Calculated properties

[r2SCAN+rVV10] monoclinic rubidium lead chloride (RbPb₂Cl₅) in P2₁/c: atomisation energy per atom = 3.40 eV/atom
[AM05] rock-salt ThN in Fm-3m: average volume per atom = 16.8 Å^3/atom; vs lab value: volume 17.01 Å³/atom (diffraction)
[vdW-DF-cx] CrB-type NbB in Cmcm: E_f = -0.84 eV/atom
[DFT (r2SCAN)] Mg2Si in Fm-3m: highest Γ phonon frequency (with NAC) = 354 cm-1, LO phonon frequency at Γ = 354 cm-1; vs lab value: zone-centre LO phonon 350 cm⁻¹ (300 K, free-carrier Drude term subtracted, dispersive Fourier reflection spectroscopy)
[revPBE] orthorhombic NaSc(SeO₃)₂ in Pnma: lattice parameter a = 13.318 Å, unit-cell edge length b = 5.604 Å, cell parameter along the c axis = 8.466 Å; vs lab value: a = 12.807, b = 5.465, c = 8.141 Å (298 K, diffraction, on the paper's own axes)
[DFT (PBE)] L12 Ni₃Si: C33 = 311 GPa, C44 = 131 GPa, C66 = 131 GPa
[r2SCAN+D4] tetragonal barium neodymium zinc oxide (BaNd₂ZnO₅) in I4/mcm: static dielectric constant ε_0 = 23.6; vs lab value: static permittivity 22.6 (ceramic, microwave frequency)
[DFT (PBE)] UO2 in Fm-3m: E_f = -3.26 eV/atom; vs lab value: formation enthalpy -1130 kJ/mol (293 K)
[LAK] orthorhombic zirconium tin sulfide (ZrSnS₃) in Pnma: average volume per atom = 26.2 Å^3/atom; vs lab value: volume 23.63 Å³/atom (295 K, diffraction)
[HSE06+D3] orthorhombic As₂O₅: E_f = -1.16 eV/atom; vs lab value: formation enthalpy -924.9 kJ/mol (orthorhombic, 298.15 K)
[B3LYP] monoclinic Na₂CdGe₂S₆ in Cc, geometry optimized with r2SCAN: calculated minimum direct band gap = 3.68 eV
[DFT (PBE)] body-centered orthorhombic BeH₂: E_f = -0.05 eV/atom; vs lab value: BeH2 (phase not stated): formation enthalpy -4.6 kcal/mol (298.15 K)
[AM05] NiAs-type PtSn: E_f = -0.58 eV/atom; vs lab value: formation enthalpy -117.2 kJ/mol, or -0.6071 eV/atom (298 K, direct calorimetry)
[DFT-LDA] Ti2AlC MAX phase in P63/mmc: aggregate shear modulus = 124 GPa, isotropic Young's modulus = 292 GPa, ν_iso = 0.182, C11 = 332 GPa, C12 = 70.4 GPa, C13 = 69.7 GPa; vs lab value: shear modulus 118 GPa, Young's modulus 277 GPa (MAX phase), Poisson's ratio 0.19 (polycrystal, ultrasonic speeds of sound)
[PBE+D3] NdScO3 in Pnma: static dielectric constant ε_0 = 25.5; vs lab value: static permittivity 27 (polycrystal, 298 K)
[AM05] Ruddlesden-Popper Sr₂TiO₄ in I4/mmm: average volume per atom = 13.5 Å^3/atom; vs lab value: volume 13.58 Å³/atom (diffraction)
[r2SCAN+D3] Sr2Nb2O7 in Cmc21: average volume per atom = 13.7 Å^3/atom; vs lab value: volume 13.58 Å³/atom (diffraction)
[BEEF-vdW] YNiAl2 in Cmcm: lattice parameter a = 4.076 Å, unit-cell edge length b = 10.257 Å, cell parameter along the c axis = 6.872 Å
[r2SCAN+D3] spinel Co₃O₄ (remark: D3 may have made this false): lattice parameter a = 8.024 Å; vs lab value: a = 8.126 Å (spinel)
[r2SCAN+rVV10, corrected for spin-orbit coupling] monoclinic cesium cadmium indium telluride (CsCdInTe₃) in C2/c: E_f = -0.78 eV/atom
[revPBE+D3] Ba8Sn4S15 in Pca21: average volume per atom = 28.1 Å^3/atom
[RPBE] cubic ScAu intermetallic in Pm3̄m: E_f = -0.80 eV/atom; vs lab value: formation enthalpy -152 kJ/mol
[DFT (PBEsol)] chalcopyrite CuInS2 in I-42d (remark: without LO-TO splitting): highest optical phonon frequency at Γ = 320 cm-1; vs lab value: highest zone-centre phonon 328 cm⁻¹ (infrared spectroscopy)
[PBE+D3] cotunnite-type BaH₂: E_f = -0.57 eV/atom; vs lab value: formation enthalpy -40.9 kcal/mol (298 K)
[SCAN] tetragonal LuAu₂ intermetallic in I4/mmm: average volume per atom = 19.3 Å^3/atom
[RPBE] CdI2-type CoI₂ (remark: it relaxed far from the starting structure): lattice parameter a = 4.120 Å, cell parameter along the c axis = 8.473 Å; vs lab value: a = 3.96 Å
[MS2] tetragonal calcium tungsten oxide (CaWO₄) in I4₁/a: E_f = -2.68 eV/atom; vs lab value: formation enthalpy -392.5 kcal/mol (298 K)
[HSE06 with spin-orbit coupling] orthorhombic potassium copper thorium sulfide (K₃Cu₃Th₂S₇) in Cmcm, geometry optimized with r2SCAN: calculated minimum direct band gap = 2.32 eV; vs lab value: optical gap 2.49 eV (at an unstated temperature, by optical spectroscopy)
[DFT (PBE)] MnAl2O4 spinel in Fd-3m: aggregate shear modulus = 75.1 GPa, isotropic Young's modulus = 198 GPa, ν_iso = 0.316, C11 = 253 GPa, C12 = 143 GPa, C13 = 143 GPa; vs lab value: shear modulus 88.7 GPa (single crystal, Brillouin scattering), C11 271.3 GPa (single crystal, Brillouin scattering), C12 164.8 GPa (single crystal, Brillouin scattering)
[rVV10] rhombohedral sodium ytterbium sulfide (NaYbS₂) in R3̄m: lattice parameter a = 3.964 Å, cell parameter along the c axis = 19.681 Å; vs lab value: a = 3.901, c = 19.736 Å (diffraction)
[SCAN] CuSiO3·H2O in R-3: E_f = -1.73 eV/atom; vs lab value: formation enthalpy -1.761 eV/atom (dioptase)
[HSE06 with spin-orbit coupling] rhombohedral K₃B₆O₁₀Br in R3m, geometry optimized with r2SCAN: calculated bandgap energy = 6.52 eV